According to DFT-HSE06, Pr15InI16O80 (C2, monoclinic) (remark: 4f levels left out) has a calculated band gap of 3.13 eV.
According to DFT-r2SCAN, RbNdZnSe3 (Cmcm, orthorhombic) (remark: 4f levels left out) has a calculated band gap of 2.41 eV.
At the GW (G₀W₀@r2SCAN) level, As4S5 (tetraarsenic pentasulfide) (P21/m, monoclinic) (start: r²SCAN) shows a calculated band gap of 2.96 eV.
According to evGW0, ZnInAsTe (R3m) has a calculated band gap of 1.11 eV.
At the DFT-HSE06 level, magnesiochromite (magnesium chromite) shows a calculated band gap of 4.77 eV. Experiment gives MgCr2O4 (Fd-3m) an optical gap of 1.95 eV (nanostructure, diffuse reflectance).
According to DFT-HSE06, CsCl-type TlI (Pm-3m) has a calculated band gap of 2.21 eV. Experimentally, TlI (Cmcm) has a band gap of 2.8 eV.
At the DD-r2SCANH with spin-orbit coupling level, Cd2ZnTe2Se (Cmc21, orthorhombic) shows a calculated band gap of 1.87 eV.
According to DFT-HSE06, In2Se2S (I41md, tetragonal) has a calculated band gap of 2.35 eV.
According to HSE06 with spin-orbit coupling, GaAlSb2 (P-4m2, tetragonal) has a calculated band gap of 0.86 eV.
At the rev-vdW-DF2 level, ZrTe2S (P21/m) shows a calculated band gap of 0.00 eV.
According to DFT-r2SCAN, LaPd8Cu4 (I4/mmm) has a calculated band gap of 0.00 eV.
At the HSE06 with spin-orbit coupling level, Lu2MoO6 (C2/c, monoclinic) shows a calculated band gap of 3.18 eV.
According to DFT-HSE06, NaGdF4 (P1) has a calculated band gap of 9.49 eV.
According to DD-r2SCANH with spin-orbit coupling, LaPS (Pnma) has a calculated band gap of 0.95 eV.
According to DFT-HSE06, TeSe2O6 (P21/c, monoclinic) has a calculated band gap of 2.76 eV.
According to DFT-HSE06, Tm2MoO6 (C2/c) (remark: 4f levels left out) has a calculated band gap of 3.28 eV.
According to DFT-HSE06, RbCuO (I4/mmm, tetragonal) has a calculated band gap of 2.78 eV.
At the DFT-HSE06 level, Ca2AsI (R-3m, rhombohedral) shows a calculated band gap of 2.28 eV.
According to an optimally tuned hybrid, 3C-SiC (F-43m) has a calculated band gap of 2.52 eV. Measurements on SiC (F-43m) find a band gap of 2.39 eV (3C).
At the DFT-r2SCAN level, Tl2Zr3S6 (C2/m, monoclinic) shows a calculated band gap of 0.00 eV.
At the r2SCAN+rVV10 level, Tl3S4 (R-3m, rhombohedral) shows a calculated band gap of 0.00 eV.
At the DFT-HSE06 level, Sc11Nb3O24 (P1) shows a calculated band gap of 4.80 eV.
According to DFT-HSE06, MgRu2O6 (P42/mnm, tetragonal) has a calculated band gap of 1.34 eV.
At the DFT-HSE06 level, Cs2BeTe2 (Ibam, orthorhombic) shows a calculated band gap of 3.25 eV.
At the QSGW level, AgHg2GaS4 (I-42m, tetragonal) shows a calculated band gap of 1.66 eV.
At the DFT-HSE06 level, Ga2SiSe (I-42d) shows a calculated band gap of 1.78 eV.
According to HSE06+D3, layered alpha-lithium aluminate has a calculated band gap of 8.91 eV.
According to HSE06 with spin-orbit coupling, B2 cadmium oxide has a calculated band gap of 0.00 eV. In experiments on CdO (Fm-3m), the optical gap is 2.5 eV.
According to DFT-r2SCAN, YZrPb (P4/nmm) has a calculated band gap of 0.00 eV.
According to G0W0 with spin-orbit coupling, GeSeS (P21/c) has a calculated band gap of 3.08 eV.
At the r2SCANh level, Li16Tl15Zn16PtS32 (P1, triclinic) shows a calculated band gap of 1.71 eV.
At the PBE0 level, Ba2CaWO6 (Fm-3m) shows a calculated band gap of 5.07 eV. In experiments on Ba2CaWO6 (I4/m), the optical gap is 3.6 eV (at room temperature, from the onset of optical absorption).